Formula & Space group & Functional & Remark & Result & experiment \\
\hline
tetragonal Ta$_2$OsB$_2$ & P4/mnc, no. 128 & GGA-PBE & - & E$_f$ -0.6 eV atom⁻¹ & - \\
orthorhombic KMn$_2$Se$_2$ & Fmmm, no. 69 & r²SCAN & - & mean atomic volume 23 Å3/atom & - \\
Rb2NaRhF6 & Fm-3m & HSE & - & calculated energy band gap 4.5 eV & - \\
monoclinic AgMnInTe$_3$ & Cm, no. 8 & r²SCAN & - & density ρ 5.51 g/cm^3; energy relative to competing phases 11 meV per atom; atomization energy per atom 2.98 eV atom⁻¹ & - \\
tetragonal KCdInSb$_2$ & I$\bar{4}$m2, no. 119 & HSEsol & - & calculated energy band gap 0.0 eV & - \\
ReTeS & F-43m & r²SCAN & - & modulus of elasticity in shear 49 GPa; modulus of elasticity in tension 121 GPa & - \\
RbGdS4 & P4/nbm & r²SCAN & - & density ρ 4.15 g/cm^3; energy relative to competing phases 0 meV per atom; atomization energy per atom 4.18 eV atom⁻¹ & - \\
orthorhombic samarium orthochromite (SmCrO$_3$) & Pnma, no. 62 & GGA-PBE & 4f moments left out & maximum local moment m$_{max}$ 2.25 Bohr magnetons; saturation magnetisation μ_0M_s 0.00 T; magnetic energy difference ΔE = E$_{other}$ − E$_{FM}$ (lowest-energy other order) -58 meV per magnetic atom & - \\
calcite-type iron(III) borate & - & r2SCANh & - & energy gap at the r²SCANh level 3.11 eV; E$_g$,dir − E$_g$ (r2SCANh) 0.00 eV & - \\
LuPtGe & Pnma & r²SCAN & - & density ρ 13.24 g/cm^3; atomization energy per atom 5.81 eV atom⁻¹; total DOS at the Fermi energy 0.34 per eV per atom & - \\
rhombohedral Ta$_2$W$_2$C$_3$ & R$\bar{3}$m, no. 166 & r²SCAN & - & net spin moment 0.0 μB per atom & - \\
NaAl2 & Fd-3m & r²SCAN & - & E$_f$ 0.0 eV atom⁻¹ & - \\
tetragonal NiTeI & P4$_2$/mmc, no. 131 & r²SCAN & - & E$_f$ -0.2 eV atom⁻¹ & - \\
Cr2VO6 & Pna21 & r2SCANh & - & net spin moment 0.6 μB per atom & - \\
rhombohedral CsLuO$_2$ & R$\bar{3}$m, no. 166 & r2SCANh & - & mean atomic volume 18 Å3/atom & - \\
Y2Mn2NiSi3 & P4/nmm & GGA-PBEsol & - & mean atomic volume 16 Å3/atom & - \\
rhombohedral Ni$_3$Si$_2$Te$_4$ & R$\bar{3}$m, no. 166 & r2SCAN+rVV10 & - & net spin moment 0.0 μB per atom & - \\
trigonal NdSb$_4$Te$_4$ & P$\bar{3}$m1, no. 164 & r2SCAN+rVV10 & - & E$_f$ -0.4 eV atom⁻¹ & - \\
hexagonal U$_5$IrSb$_3$ & P6$_3$/mcm, no. 193 & GGA-PBE & - & net spin moment 1.5 μB per atom & - \\
YWO3N & Pc & r2SCAN+rVV10 & - & E$_f$ -2.6 eV atom⁻¹ & - \\
triclinic Hg$_2$PtI$_6$ & P$\bar{1}$, no. 2 & r2SCAN+rVV10 & - & density ρ 6.75 g/cm^3; atomization energy per atom 2.05 eV atom⁻¹ & - \\
triclinic K$_9$(CN$_2$)$_4$(N$_3$) & P$\bar{1}$, no. 2 & HSE & - & calculated smallest direct gap 4.08 eV & - \\
orthorhombic K$_2$AgNbS$_4$ & Fddd, no. 70 & r2SCAN+rVV10 & - & density ρ 3.14 g/cm^3; energy relative to competing phases -5 meV per atom; atomization energy per atom 4.17 eV atom⁻¹ & - \\
rhombohedral (As$_4$O$_6$)(P$_4$O$_9$) & R3, no. 146 & r2SCAN+D4 & - & mean atomic volume 15 Å3/atom & - \\
hexagonal ScAuIn & P$\bar{6}$2m, no. 189 & r²SCAN & - & bulk elastic modulus 104 GPa & - \\
Ba3CaHg2 & P4/mmm & r²SCAN & - & E$_f$ -0.4 eV atom⁻¹ & - \\
VNCl & Pmmn & r2SCAN+rVV10 & the magnetic order is undecided & net spin moment 0.3 μB per atom & - \\
rhombohedral CsScSe$_2$ & R$\bar{3}$m, no. 166 & r2SCAN+rVV10 & - & density ρ 4.85 g/cm^3; energy relative to competing phases -28 meV per atom; atomization energy per atom 4.46 eV atom⁻¹ & - \\
UGa2 & P6/mmm & GGA-PBE & - & mean atomic volume 21 Å3/atom & volume 20.52 Å³/atom (diffraction) \\
LaEuNi4P4 & P4/mmm & r²SCAN & - & maximum local moment m$_{max}$ 6.62 Bohr magnetons; saturation magnetisation μ_0M_s 0.00 T; abs((N_↑ − N_↓)/(N_↑ + N_↓)) at E$_F$ 0.0 %; magnetic energy difference ΔE = E$_{other}$ − E$_{FM}$ (lowest-energy other order) -9 meV per magnetic atom & - \\
Ba2Zn3As2O2 & I4/mmm & HSE & - & calculated smallest direct gap 1.15 eV & - \\
KNbO2 & P63/mmc & the learned potential PET-MAD, at its own relaxed structure and not DFT's & - & equilibrium volume predicted by a machine-learned interatomic potential 12.69 Å3/atom; E$_{form}$ (relaxed and evaluated with an ML potential) -2.344 eV atom⁻¹; energy above the hull after geometry optimization with a machine-learning force field alone -18 meV per atom & - \\